DFT (r2SCAN) predicts that intermetallic NiCo₆Al in P4/mmm has an elastic stiffness coefficient c13 of 156.1 GPa, an elastic stiffness coefficient c33 of 254.3 GPa, an elastic stiffness coefficient c44 of 141.0 GPa, a largest atomic spin magnetic moment of 2.027 μB and a VRH Poisson's ratio of 0.329.
DFT-PBEsol predicts that BiTlF6 in R-3 (remark: doubtful: it relaxed to a cell whose proportions differ from the given one's by over 8%) has an elastic stiffness coefficient c13 of 11.17 GPa, an elastic stiffness coefficient c33 of 34.89 GPa, an elastic stiffness coefficient c44 of 20.56 GPa, a VRH Poisson's ratio of 0.068, a polycrystalline longitudinal sound velocity of 1.901 km s⁻¹ and a speed of sound (shear waves, polycrystal) of 1.295 km s⁻¹.
DFT-PBEsol predicts that intermetallic Fe₆PtPdNi₂ in P4mm has an elastic stiffness coefficient c13 of 171.3 GPa, an elastic stiffness coefficient c33 of 266.0 GPa, an elastic stiffness coefficient c44 of 108.2 GPa, a largest atomic spin magnetic moment of 2.850 μB, a VRH Poisson's ratio of 0.319 and a polycrystalline longitudinal sound velocity of 5.503 km s⁻¹.
r²SCAN+D3(BJ) gives LaBr3 in R-3 (on the lattice of YBr3) an elastic stiffness coefficient c13 of 9.15 GPa, an elastic stiffness coefficient c33 of 24.47 GPa, an elastic stiffness coefficient c44 of 5.94 GPa and a VRH Poisson's ratio of 0.376.
DFT-PBEsol predicts that ScP in P63/mmc has an elastic stiffness coefficient c13 of 60.52 GPa, an elastic stiffness coefficient c33 of 235.7 GPa, an elastic stiffness coefficient c44 of 81.21 GPa, a VRH Poisson's ratio of 0.236, a polycrystalline longitudinal sound velocity of 7.516 km s⁻¹ and a speed of sound (shear waves, polycrystal) of 4.419 km s⁻¹.
DFT-PBEsol predicts that Mg₃WN₄ (magnesium tungsten nitride) in I4̄2m has an elastic stiffness coefficient c13 of 106.7 GPa, an elastic stiffness coefficient c33 of 177.8 GPa, an elastic stiffness coefficient c44 of 82.53 GPa, a VRH Poisson's ratio of 0.297, a polycrystalline longitudinal sound velocity of 6.492 km s⁻¹ and a speed of sound (shear waves, polycrystal) of 3.485 km s⁻¹.
DFT-PBEsol gives Cr₂AlC (chromium aluminum carbide) in R3m an elastic stiffness coefficient c13 of 116.0 GPa, an elastic stiffness coefficient c33 of 382.4 GPa, an elastic stiffness coefficient c44 of 140.9 GPa, a VRH Poisson's ratio of 0.213, a polycrystalline longitudinal sound velocity of 8.446 km s⁻¹ and a speed of sound (shear waves, polycrystal) of 5.100 km s⁻¹. Experiment gives Cr2AlC (211 MAX phase, P63/mmc) a longitudinal speed of sound of 7550 m/s and a transverse speed of sound of 4770 m/s. Experiment gives Cr2AlC (P63/mmc) a Poisson's ratio of 0.2.
DFT (r2SCAN) gives MoWC₂ (molybdenum tungsten carbide) in P6̄m2 an elastic stiffness coefficient c13 of 171.4 GPa, an elastic stiffness coefficient c33 of 943.6 GPa, an elastic stiffness coefficient c44 of 289.9 GPa, a VRH Poisson's ratio of 0.209, a polycrystalline longitudinal sound velocity of 7.870 km s⁻¹ and a speed of sound (shear waves, polycrystal) of 4.775 km s⁻¹.
DFT (r2SCAN) predicts that Nb₂MnFeIr₂Al₂ in P4̄m2 has an elastic stiffness coefficient c13 of 168.6 GPa, an elastic stiffness coefficient c33 of 342.5 GPa, an elastic stiffness coefficient c44 of 125.0 GPa, a largest atomic spin magnetic moment of 1.690 μB, a μ_orb of the most magnetic element of -0.002 μB and a VRH Poisson's ratio of 0.294.
DFT-PBEsol predicts that intermetallic RhCo₂Ir₂Al₅ in P4/mmm (using the RhCo₂Ni₂Al₅ cell parameters) has an elastic stiffness coefficient c13 of 190.6 GPa, an elastic stiffness coefficient c33 of 425.7 GPa, an elastic stiffness coefficient c44 of 164.8 GPa, a largest atomic spin magnetic moment of 0.215 μB, a VRH Poisson's ratio of 0.273 and a polycrystalline longitudinal sound velocity of 6.738 km s⁻¹.
DFT (r2SCAN) gives Ta₂Ge (tantalum germanide) in I4/mmm (using the Ta₂Sn cell parameters) an elastic stiffness coefficient c13 of 60.73 GPa, an elastic stiffness coefficient c33 of 258.3 GPa, an elastic stiffness coefficient c44 of 56.73 GPa, a VRH Poisson's ratio of 0.260, a polycrystalline longitudinal sound velocity of 4.052 km s⁻¹ and a speed of sound (shear waves, polycrystal) of 2.309 km s⁻¹.
DFT-PBEsol gives intermetallic La₂W in I4/mmm an elastic stiffness coefficient c13 of 21.01 GPa, an elastic stiffness coefficient c33 of 31.14 GPa, an elastic stiffness coefficient c44 of 6.23 GPa, a VRH Poisson's ratio of 0.394, a polycrystalline longitudinal sound velocity of 2.156 km s⁻¹ and a speed of sound (shear waves, polycrystal) of 0.903 km s⁻¹.
DFT (LDA) predicts that intermetallic Fe₂Co₂Sn in R3̄m has an elastic stiffness coefficient c13 of 131.7 GPa, an elastic stiffness coefficient c33 of 326.8 GPa, an elastic stiffness coefficient c44 of 67.13 GPa, a largest atomic spin magnetic moment of 2.459 μB, a magnetocrystalline anisotropy energy (MAE, easy axis positive) of 0.096 meV per atom and a MCA energy density (+ easy axis, − easy plane) of 1.277 MJ/m³.
hybrid DFT (HSE06) predicts that intermetallic MgPtPd₂ in P4/mmm has an elastic stiffness coefficient c13 of 140.2 GPa, an elastic stiffness coefficient c33 of 197.8 GPa, an elastic stiffness coefficient c44 of 77.48 GPa, a VRH Poisson's ratio of 0.354, a polycrystalline longitudinal sound velocity of 4.340 km s⁻¹ and a speed of sound (shear waves, polycrystal) of 2.061 km s⁻¹.
DFT-PBEsol predicts that Y4FeZn3 in P4/mmm has an elastic stiffness coefficient c13 of 52.25 GPa, an elastic stiffness coefficient c33 of 93.08 GPa, an elastic stiffness coefficient c44 of 36.31 GPa, a largest atomic spin magnetic moment of 1.598 μB, a VRH Poisson's ratio of 0.301 and a polycrystalline longitudinal sound velocity of 4.193 km s⁻¹.
DFT (r2SCAN) gives Ta₂ZnC (tantalum zinc carbide) in R3̄m an elastic stiffness coefficient c13 of 116.5 GPa, an elastic stiffness coefficient c33 of 286.7 GPa, an elastic stiffness coefficient c44 of 114.1 GPa, a VRH Poisson's ratio of 0.279, a polycrystalline longitudinal sound velocity of 5.066 km s⁻¹ and a speed of sound (shear waves, polycrystal) of 2.805 km s⁻¹.
DFT-PBEsol gives intermetallic Nb₂MnPd₉ in P4/mmm an elastic stiffness coefficient c13 of 159.9 GPa, an elastic stiffness coefficient c33 of 289.4 GPa, an elastic stiffness coefficient c44 of 116.4 GPa, a largest atomic spin magnetic moment of 4.174 μB, a VRH Poisson's ratio of 0.301 and a polycrystalline longitudinal sound velocity of 5.447 km s⁻¹.
DFT (r2SCAN) gives Ca₅Bi₂OSe in P4/mmm an elastic stiffness coefficient c13 of 25.50 GPa, an elastic stiffness coefficient c33 of 96.71 GPa, an elastic stiffness coefficient c44 of 28.37 GPa, a VRH Poisson's ratio of 0.223, a polycrystalline longitudinal sound velocity of 4.386 km s⁻¹ and a speed of sound (shear waves, polycrystal) of 2.618 km s⁻¹.
DFT (r2SCAN) predicts that KHfTe₂ (potassium hafnium telluride) in R3m has an elastic stiffness coefficient c13 of 25.30 GPa, an elastic stiffness coefficient c33 of 66.67 GPa, an elastic stiffness coefficient c44 of 23.17 GPa, a VRH Poisson's ratio of 0.260, a polycrystalline longitudinal sound velocity of 3.267 km s⁻¹ and a speed of sound (shear waves, polycrystal) of 1.860 km s⁻¹.
DFT (r2SCAN) predicts that intermetallic Co₂TaAl in P4/mmm has an elastic stiffness coefficient c13 of 154.9 GPa, an elastic stiffness coefficient c33 of 345.5 GPa, an elastic stiffness coefficient c44 of 124.7 GPa, a VRH Poisson's ratio of 0.295, a polycrystalline longitudinal sound velocity of 5.760 km s⁻¹ and a speed of sound (shear waves, polycrystal) of 3.108 km s⁻¹.
DFT-PBEsol predicts that Cs4Na2SbP in P-6m2 has an elastic stiffness coefficient c13 of 8.68 GPa, an elastic stiffness coefficient c33 of 13.94 GPa, an elastic stiffness coefficient c44 of 9.47 GPa, a VRH Poisson's ratio of 0.264, a polycrystalline longitudinal sound velocity of 2.426 km s⁻¹ and a speed of sound (shear waves, polycrystal) of 1.373 km s⁻¹.
DFT-PBEsol predicts that Mg₂HgCdSe₄ (magnesium mercury cadmium selenide) in P3m1 has an elastic stiffness coefficient c13 of 35.49 GPa, an elastic stiffness coefficient c33 of 74.90 GPa, an elastic stiffness coefficient c44 of 12.13 GPa, a VRH Poisson's ratio of 0.369, a polycrystalline longitudinal sound velocity of 3.643 km s⁻¹ and a speed of sound (shear waves, polycrystal) of 1.658 km s⁻¹.
DFT (r2SCAN) gives IrCo5 in P-62m an elastic stiffness coefficient c13 of 142.5 GPa, an elastic stiffness coefficient c33 of 440.2 GPa, an elastic stiffness coefficient c44 of 99.51 GPa, a largest atomic spin magnetic moment of 1.925 μB, a VRH Poisson's ratio of 0.319 and a polycrystalline longitudinal sound velocity of 5.639 km s⁻¹.
hybrid DFT (HSE06) gives hexagonal Mn₃Sn in P6₃/mmc an elastic stiffness coefficient c13 of 46.57 GPa, an elastic stiffness coefficient c33 of 120.8 GPa, an elastic stiffness coefficient c44 of 56.16 GPa, a largest atomic spin magnetic moment of 4.293 μB, a VRH Poisson's ratio of 0.229 and a polycrystalline longitudinal sound velocity of 4.287 km s⁻¹. When it is measured, the C13 is 18.1 GPa (hexagonal kagome, antiferromagnetic, single crystal, 300 K, resonant ultrasound spectroscopy), the C33 is 165.3 GPa (hexagonal kagome, antiferromagnetic, single crystal, 300 K, resonant ultrasound spectroscopy), the C44 is 52 GPa (hexagonal kagome, antiferromagnetic, single crystal, 300 K, resonant ultrasound spectroscopy) and the ordered moment is 2.54 μB (single crystal, for Mn, single-crystal neutron diffraction at 300 K).
DFT-PBEsol predicts that InAl₄NSb₄ in I4̄ (pressure: 1 GPa) has an elastic stiffness coefficient c13 of 57.59 GPa, an elastic stiffness coefficient c33 of 98.03 GPa, an elastic stiffness coefficient c44 of 42.49 GPa, a VRH Poisson's ratio of 0.305, a polycrystalline longitudinal sound velocity of 4.774 km s⁻¹ and a speed of sound (shear waves, polycrystal) of 2.530 km s⁻¹.
hybrid DFT (HSE06) gives NbRuGe (niobium ruthenium germanide) in P6̄m2 an elastic stiffness coefficient c13 of 96.37 GPa, an elastic stiffness coefficient c33 of 419.9 GPa, an elastic stiffness coefficient c44 of 72.07 GPa, a VRH Poisson's ratio of 0.317, a polycrystalline longitudinal sound velocity of 6.133 km s⁻¹ and a speed of sound (shear waves, polycrystal) of 3.177 km s⁻¹.
r²SCAN+rVV10 gives MoSeTe in P3m1 (using the MnSeTe cell parameters) an elastic stiffness coefficient c13 of 30.56 GPa, an elastic stiffness coefficient c33 of 76.91 GPa, an elastic stiffness coefficient c44 of 38.61 GPa and a VRH Poisson's ratio of 0.225.
DFT (r2SCAN) predicts that Al₃Ga₂N₅ (aluminum gallium nitride) in I4̄m2 has an elastic stiffness coefficient c13 of 160.3 GPa, an elastic stiffness coefficient c33 of 294.2 GPa, an elastic stiffness coefficient c44 of 177.5 GPa, a VRH Poisson's ratio of 0.252, a calculated Vickers hardness (empirical relation) of 18.54 GPa and a polycrystalline longitudinal sound velocity of 9.108 km s⁻¹.
DFT-PBEsol predicts that ScAgO₂ (scandium silver oxide) in P6₃/mmc has an elastic stiffness coefficient c13 of 90.96 GPa, an elastic stiffness coefficient c33 of 355.0 GPa, an elastic stiffness coefficient c44 of 13.01 GPa and a VRH Poisson's ratio of 0.367.
DFT-PBEsol predicts that intermetallic Ti₂MoAl in P4/mmm has an elastic stiffness coefficient c13 of 99.88 GPa, an elastic stiffness coefficient c33 of 212.1 GPa, an elastic stiffness coefficient c44 of 55.25 GPa, a VRH Poisson's ratio of 0.312, a polycrystalline longitudinal sound velocity of 6.292 km s⁻¹ and a speed of sound (shear waves, polycrystal) of 3.287 km s⁻¹.
DFT-PBEsol predicts that AlTaN2O in P4mm (at 10 GPa) has an elastic stiffness coefficient c13 of 125.3 GPa, an elastic stiffness coefficient c33 of 142.8 GPa, an elastic stiffness coefficient c44 of 31.02 GPa, a VRH Poisson's ratio of 0.323, a polycrystalline longitudinal sound velocity of 5.894 km s⁻¹ and a speed of sound (shear waves, polycrystal) of 3.014 km s⁻¹.
vdW-DF-C09 predicts that AgGaGeSe₄ in I4̄ has an elastic stiffness coefficient c13 of 35.27 GPa, an elastic stiffness coefficient c33 of 59.45 GPa, an elastic stiffness coefficient c44 of 30.14 GPa, a VRH Poisson's ratio of 0.287, a polycrystalline longitudinal sound velocity of 3.530 km s⁻¹ and a speed of sound (shear waves, polycrystal) of 1.930 km s⁻¹.